First-principles data

With r2SCAN, we obtain for Mn<sub>4</sub>NbTi<sub>5</sub> [P4/mmm, #123] (nonmagnetic calculation) a volume of 13.9 Å³/atom.
Experimentally, BaSi2 (Pnma) has a volume of 29.03 Å³/atom (diffraction). Calculations on orthorhombic barium disilicide with r2SCAN yield a volume of 29.5 Å³/atom.
Calculations on AuTa<sub>8</sub> [I4/mmm, #139] with r2SCAN yield a volume of 17.9 Å³/atom.
Calculations on Ca<sub>2</sub>O<sub>3</sub>Zn [Cmc2<sub>1</sub>, #36] with HSE06 yield a volume of 14.8 Å³/atom.
Calculations on FPd<sub>18</sub>Si<sub>9</sub> [P3, #143] (nonmagnetic calculation) with r2SCAN yield a volume of 14.1 Å³/atom.
Calculations on Ca12IrV7O32 [P1] with r2SCAN yield a volume of 12.8 Å³/atom.
Calculations on Ho2S3 [Pnma] with r2SCAN yield a volume of 21.2 Å³/atom.
Calculations on Mg<sub>2</sub>Na<sub>3</sub>S<sub>6</sub>Sb [C2/m, #12] with r2SCAN+rVV10 yield a volume of 19.8 Å³/atom.
With r2SCAN+rVV10, we obtain for Ho<sub>2</sub>Se<sub>2</sub>Te [Immm, #71] a volume of 30.9 Å³/atom.
Calculations on GeLa<sub>2</sub>Ni<sub>4</sub>Sb<sub>3</sub> [P4mm, #99] with r2SCAN yield a volume of 19.5 Å³/atom.
Calculations on pyrochlore Mn<sub>2</sub>O<sub>7</sub>Sc<sub>2</sub> with HSE06 yield a volume of 9.9 Å³/atom.
Calculations on N<sub>4</sub>Sc<sub>5</sub> [C2/m, #12] with r2SCAN yield a volume of 12.8 Å³/atom.
Calculations on Al<sub>2</sub>BiP [P-4m2, #115] with r2SCAN yield a volume of 25.7 Å³/atom.
Calculations on tetradymite-type Hf2PTe2 [R-3m] with r2SCAN+rVV10 yield a volume of 24.7 Å³/atom.
Calculations on O<sub>16</sub>SnTi<sub>5</sub>Zn<sub>4</sub> [Cm, #8] with r2SCANh yield a volume of 11.0 Å³/atom.
Experiment gives CaWO4 (I41/a) a volume of 13.02 Å³/atom (298 K, diffraction). Calculations on calcium tungsten oxide (CaWO<sub>4</sub>) [I4<sub>1</sub>/a, #88] with r2SCAN yield a volume of 13.0 Å³/atom.
Calculations on Fe<sub>4</sub>Ni<sub>3</sub> [P-1, #2] with r2SCAN+rVV10 yield a volume of 11.2 Å³/atom.
With optB86b-vdW, we obtain for Ca4Se3 [R-3m] a volume of 28.3 Å³/atom.
Calculations on double perovskite barium manganese tungstate [Fm-3m, #225] with HSE06 yield a volume of 13.8 Å³/atom.
Calculations on GeTa [P2<sub>1</sub>3, #198] with r2SCAN yield a volume of 16.7 Å³/atom.
With BEEF-vdW, we obtain for BaGdO<sub>2</sub> [R-3m, #166] a volume of 18.0 Å³/atom.
Calculations on In<sub>2</sub>SSe<sub>2</sub> [I4<sub>1</sub>md, #109] with r2SCAN yield a volume of 34.0 Å³/atom.
Calculations on AuBe<sub>2</sub>Ru [Fm-3m, #225] with r2SCAN yield a volume of 11.3 Å³/atom.
Calculations on bismuth disulfide (BiS<sub>2</sub>) [C2/m, #12] with vdW-DF3-opt2 yield a volume of 23.8 Å³/atom.